LaAuO2 (R-3m) was studied in DD-r2SCANH with spin-orbit coupling, where its excess of the least direct gap over the band gap by DD-r2SCANH equals 0.03 eV. Mo1 O5 V1 (P4/n, no. 85) was studied in HSE06, where its calculated band gap equals 3.1 eV. In experiments on it, the band gap is 1.6 eV (photoacoustic spectroscopy). Ca3 Ce3 La7 N13 (R3, no. 146) (temperature: 600, bands: hse06, carriers: electrons, doping: 19) was studied in AMSET without the carriers' screening of phonons (r2SCAN's bands fitted to HSE06's, with spin-orbit coupling), where its mobility of electrons at 600 K by AMSET equals 17 cm²/(V s), its mobility of electrons at 600 K by AMSET along the second-best axis equals 16 cm²/(V s), its share of polar phonons in the pure crystal's scattering of electrons at 600 K equals 95 %, its rate at which polar phonons scatter electrons in the pure crystal at 600 K equals 162.4 per ps, its mobility with 10¹⁹ electrons per cm³ at 600 K by AMSET equals 17 cm²/(V s) and its conductivity with 10¹⁹ electrons per cm³ at 600 K by AMSET equals 27 S/cm. Within r²SCAN, Ag1 Ga1 S2(010) (Pmc2$_1$, no. 26) is found to have an ionization energy of 5.4 eV.